Task: estimate the r2SCAN result for Pb₃Se₂Te [C2/m, No. 12] (Immm-ordered).
Answer: density 8.021 g/cm³ and mean distance to the nearest neighbour 3.099 Å

Task: estimate the GFN1-xTB (tight binding) result for Ge5C3 [Pmm2] (remark: without LO-TO splitting).
Answer: top optical phonon 583 cm-1

Q: What does PBE give for ordered Sn₀.₅Ge₂.₅N₄ [R3̄m, No. 166] (uniaxial strain ε = +1% along [11̄00])?
A: The volume is 10.9 Å³/atom.

Q: What does PBE give for Na₃Ag₂Cl₅ [C2/m, No. 12]?
A: The volume is 22.6 Å³/atom.

Q: What does PBEsol give for Ag₅AsBr₂ [R3̄m, No. 166] (pressurized to 1 GPa)?
A: The volume is 21.8 Å³/atom.

Task: estimate the AM05 result for Sr₂NbTiO₆ [P4/mmm, No. 123] (uniaxial strain ε = -0.8% along [001]).
Answer: density of states within about 0.2 eV of the Fermi level 0.199 states/eV per atom

Task: estimate the r2SCAN result for Cu4In3AlO8 [P2/m] (at 4 GPa) (remark: doubtful).
Answer: hole mass (harmonic mean over directions) 3.152 m_e

Task: estimate the MACE-MPA-0 (machine-learned potential) result for Li₆ZnCl₈ [Fm3̄m, No. 225].
Answer: bulk modulus 32 GPa

Task: estimate the PBE result for CsAuBr₃ [C2/m, No. 12].
Answer: volume 37.2 Å³/atom

Task: estimate the PBEsol result for inverse Heusler Mn₂CoAl [F4̄3m, No. 216] (under biaxial strain of +2.4% in the (001) plane) (remark: doubtful).
Answer: calculated band gap 0.00 eV

Task: estimate the SevenNet-l3i5+D3(BJ) (machine-learned potential) result for ordered MoS₀.₂₅Se₁.₇₅ [P3m1, No. 156] (under biaxial strain of +1.6% in the (0001) plane).
Answer: energy relative to the unstrained cell 6.298 meV/atom and mean in-plane stress, positive in tension 3.133 GPa

Q: What does PBEsol give for Sr₂RuTaO₆ [P4/mmm, No. 123] (uniaxial strain ε = +1.5% along [110])?
A: The density of states within about 0.2 eV of the Fermi level is 0.270 states/eV per atom, the spin polarisation near the Fermi level is -34.81 %, the largest spin moment on one atom is 0.596 μB, the energy relative to the unstrained cell is 1.764 meV/atom and the uniaxial stress, positive in tension is 3.135 GPa.

Task: estimate the PBE result for MoNiSi₂ [Pmn2₁, No. 31].
Answer: energy of formation -0.32 eV/atom

Task: estimate the LDA result for ordered Ga₀.₅Al₀.₅Sb [R3m, No. 160] (uniaxial strain ε = -2.25% along [0001]).
Answer: volume 27.7 Å³/atom

Task: estimate the optB88-vdW result for ordered Si₀.₂₅Ge₀.₇₅O₂ [C2, No. 5].
Answer: hole mass (harmonic mean over directions) 2.829 m_e

Task: estimate the PET-OMAD-S (machine-learned potential) result for α-Ti [P63/mmc].
Answer: lowest optical phonon at the zone centre (negative if imaginary) 134.7 cm⁻¹

Task: estimate the LDA result for NbTi₃O₈ [C2/m, No. 12].
Answer: net moment 0.00 μB/atom

Task: estimate the PBEsol result for InAl₂ [I4/mmm, No. 139] (pressurized to 4 GPa).
Answer: volume 18.3 Å³/atom

Task: estimate the PBE result for Sc₃GaC [Pm3̄m, No. 221] (remark: without LO-TO splitting).
Answer: top optical phonon 466 cm-1

Q: What does GW (G₀W₀@PBE) give for Li₅SbO₅ [C2/m, No. 12]?
A: The calculated band gap is 5.39 eV.

Task: estimate the PET-OMat-S (machine-learned potential) result for ZrTi₂N₃ [P3̄m1, No. 164] (P3m1 ordered phase, 17% dissimilar pairs).
Answer: energy of formation -1.75 eV/atom

Task: estimate the MS2 result for Tl₂Y₂S₃O [Pm, No. 6].
Answer: volume 24.3 Å³/atom

Task: estimate the r2SCAN result for ruthenium dioxide [I4₁/amd, No. 141].
Answer: density 6.149 g/cm³, mean distance to the nearest neighbour 1.967 Å, lattice constant a 3.821 Å, lattice constant c 9.847 Å and shortest distance from Ru to another atom 1.967 Å
Measurements on RuO2 (rutile, P42/mnm) find a density of 6.97 g/cm³.

Q: What does PET-OMat-S (machine-learned potential) give for 3C-silicon carbide (under biaxial strain of +2% in the (001) plane) (remark: without LO-TO splitting)?
A: The top optical phonon is 754 cm-1.
As measured, unstrained SiC (3C (zinc blende), F-43m) has a highest zone-centre phonon of 797.5 cm⁻¹ (292 K, FTIR reflectance).

Task: estimate the PET-OMat-S (machine-learned potential) result for Cs₂AuLuI₆ [P4/mmm, No. 123].
Answer: bulk modulus 11 GPa

Q: What does PET-OMat-S (machine-learned potential) give for marshite (copper(I) iodide) (remark: doubtful: it includes the strain energy of another functional's geometry)?
A: The energy relative to the P-3m1 structure is 4.23 meV/atom.

Task: estimate the PBE+U result for GdIrSn [Pnma].
Answer: volume 22.0 Å³/atom

Q: What does PBE give for Li₃SbNi₂O₆ [C2/m, No. 12] (C2/m ordered phase, 56% dissimilar pairs)?
A: The net moment is 0.33 μB/atom.

Q: What does MACE-MPA-0 (machine-learned potential) give for TiTa₂Ge₂Si₄ [C2, No. 5]?
A: The shear modulus (Hill average) is 131.9 GPa, the Young's modulus (Hill average) is 324.1 GPa, the Poisson's ratio (Hill average) is 0.229, the longitudinal speed of sound in a polycrystal is 6.723 km/s, the transverse speed of sound in a polycrystal is 3.988 km/s and the elastic Debye temperature is 535.0 K.

Task: estimate the PBEsol result for zinc-blende GaP [F-43m].
Answer: shear modulus (Hill average) 50.29 GPa, Young's modulus (Hill average) 126.5 GPa, elastic constant C11 133.7 GPa, elastic constant C12 63.54 GPa and elastic constant C44 64.01 GPa
As measured, it has a shear modulus of 58 GPa (zincblende, isotropic polycrystal average), a Young's modulus of 142.9 GPa (zincblende, isotropic polycrystal average), a C11 of 140.5 GPa (cubic), a C12 of 62.53 GPa (zincblende, single crystal, 300 K, n-type, 1-8e16 cm-3) and a C44 of 70.47 GPa (single crystal, 300 K).

Task: estimate the RPBE result for InAgO [P4/mmm, No. 123].
Answer: density of states within about 0.2 eV of the Fermi level 0.168 states/eV per atom and mean Fermi velocity 7.031 10⁵ m/s

Task: estimate the GFN1-xTB (tight binding) result for SnSi₁₁ [C222, No. 21] (pressurized to 3 GPa).
Answer: volume 16.8 Å³/atom